According to r2SCAN+U, Cs2VF5 (space group P4/mmm) has a largest atomic moment of 1.52 μB, a magnetisation of 0.00 T and a lead of parallel spins over the best other order of -10 meV per magnetic atom.
At the LDA level, ScAuGe (10-12) (space group P6_3mc) shows a surface energy of 1.4 J/m².
At the derived from diffusion Monte Carlo on cohesion (with LDA's fixed nodes) and from the RPA on formation and cohesion (on r2SCAN's orbitals) level, Li3BN2 (space group P21/c) shows a shortfall of the RPA's cohesive energy of 0.21 eV per atom.
According to HSE06, Ag2CdGeSe4 (space group I-4) has a calculated band gap of 1.2 eV.
According to r2SCAN, Mg8Pd (space group I4/mmm) has a bulk modulus of 46 GPa.
At the r2SCAN+rVV10 level, PbIn2O5 (space group Cmcm) shows a density of 7.22 g/cm³, an energy above competing phases of 59 meV/atom and a cohesive energy of 4.32 eV/atom.
According to derived from the RPA on the spins' coupling (on r2SCAN+U's orbitals), Sr3Fe3TaSi2O14 (space group P321) has a lead of the best antiparallel order over parallel spins by the RPA of 17 meV per magnetic atom.
According to HSE06, SbAsSe3 (space group P2_1/c) has a calculated band gap of 1.7 eV.
According to HSE06, Ba2SrThTe7 (space group Imm2) has a volume of 38 Å³ per atom.
According to r2SCAN, the (110) surface of InGaN2 (space group I-42d) has a surface energy of 1.7 J/m².
At the r2SCAN+DMFT at 600 K level, cobalt(II) titanate (space group R3c) shows a magnetic ions' share of the states at the poorer edge of the gap by DMFT, taken as 0 if there is no gap or a wide band sets it of 13 %.
At the r2SCAN level, Ag2CdSiTe3Se (space group Cm) shows a density of 5.66 g/cm³, an energy above competing phases of 36 meV/atom and a cohesive energy of 2.87 eV/atom.
According to r2SCAN, Rb4HgS3 (space group Cc) has a shear modulus of 5 GPa and a Young's modulus of 13 GPa.
According to r2SCAN, YPd2Al (space group P6_3/mmc) has a volume of 19 Å³ per atom.
According to r2SCAN+U+rVV10, hexagonal cobalt monoxide has a net moment of 0.0 μB per atom.
At the r2SCAN+D4 level, Sb2SiTe4 (space group R-3m) shows a density of 6.09 g/cm³ and an energy above competing phases of 117 meV/atom.
According to HSE06, LiH3As2O7 (space group P-1) has a calculated band gap of 5.7 eV.
According to r2SCAN+U, hollandite TiO2 (space group I4/m) (no spin) has a density of 3.43 g/cm³. In the lab, TiO2 (hollandite TiO2(H), I4/m) shows a density of 3.46 g/cm³.
According to HSE06, CuMn2Ti3(PO4)6 (space group P1) has a calculated band gap of 3.5 eV.
At the r2SCAN level, Eu3SnO (space group Pm-3m) shows an energy of formation of -1.7 eV per atom.
According to PBEsol+DMFT at 600 K with a fixed double counting, ZrIrSi (space group Pnma) has a magnetic ions' share of the states at the poorer edge of the gap by DMFT, taken as 0 if there is no gap or a wide band sets it of 0.00 %.
According to r2SCAN, defect chalcopyrite cadmium thiogallate (space group I-4) has a net moment of 0.0 μB per atom.
At the r2SCAN+rVV10 level, CuGaSnSe4 (space group I-4) shows a bulk modulus of 43 GPa.
At the r2SCAN level, Ca12Be17O29 (space group F-43m) shows an energy of formation of -3.1 eV per atom.
According to HSE06, orthorhombic magnesium germanium nitride (space group Pna2_1) has a calculated least direct gap of 4.15 eV and a calculated band gap with spin-orbit coupling of 4.15 eV. When MgGeN2 (Pna21) is measured, the band gap is 4.28 eV (film, optical transmittance).
According to r2SCAN+DMFT at 600 K with a fixed double counting, paramagnetic, ScFeGe (space group P-62m) has a paramagnet's gap by DMFT of 0.0 eV, a largest instantaneous local moment along one axis by DMFT of 2.11 μB and a paramagnet's largest lasting local moment along one axis by DMFT of 1.27 μB.
At the HSE06 level, Mg2ZnP2 (space group P3m1) shows a calculated band gap of 1.6 eV.
According to r2SCAN, MnFeAl (001) (space group P4/nmm) has a surface energy of 2.0 J/m².
At the r2SCAN level, Ni3Rh13 (space group Amm2) shows a volume of 13 Å³ per atom.
At the the RPA on formation and cohesion (on r2SCAN's orbitals) level, Ca4AsBr5 (space group C2/m) (remark: from grey As) shows a formation energy by the RPA of -2.10 eV per atom.
At the r2SCAN level, AgGa2Te3I (100) (space group P1) (remark: may be polar) shows a surface energy of 0.3 J/m².
According to r2SCAN, kesterite AgCuZnSnSe4 has a density of 5.65 g/cm³, an energy above competing phases of 13 meV/atom and a cohesive energy of 3.14 eV/atom.